Compound & Symmetry & System & Theory & Remark & Result & lab value \\
\hline
Sr$_2$Pd$_2$Sb & C2/c & (100) surface plane & r2SCAN+rVV10 & - & work function 2.5 eV & - \\
Ba3FeTa2O9 & P-3m1 & - & hybrid DFT (HSE06) & - & calculated E$_g$ 2.3 eV & - \\
Zr$_4$NbC$_4$ & I4/m & - & DFT (PBEsol) & - & bulk modulus 204 GPa & - \\
ThGe$_3$ & Pm$\bar{3}$m & (111) surface plane, slab: large & RPBE & - & RPBE ΔE$_{ads}$(*H) 0.32 eV; CH$_3$ adsorption energy (RPBE) 0.94 eV; ΔE_H* − ΔE_CH$_3$* from RPBE -0.62 eV & - \\
defect chalcopyrite mercury gallium selenide & - & - & DFT (r2SCAN) & - & bulk modulus 38 GPa & bulk modulus 39 GPa (powder, high-pressure XRD to 13.2 GPa in methanol-ethanol) \\
BaBe$_2$Si$_2$O$_7$ & Pmn2$_1$ & - & DFT (r2SCAN) & without LO-TO splitting & highest phonon wavenumber at q = 0 (without LO–TO splitting) 1055 cm⁻¹ & - \\
Hf$_4$Cd$_2$N & Fd$\bar{3}$m & - & r2SCAN+rVV10 & - & calculated E$_g$ 0.0 eV & - \\
Bi$_4$CdSe$_7$ & P$\bar{3}$m1 & - & r2SCAN+rVV10 & - & volume 28 Å^3/atom & - \\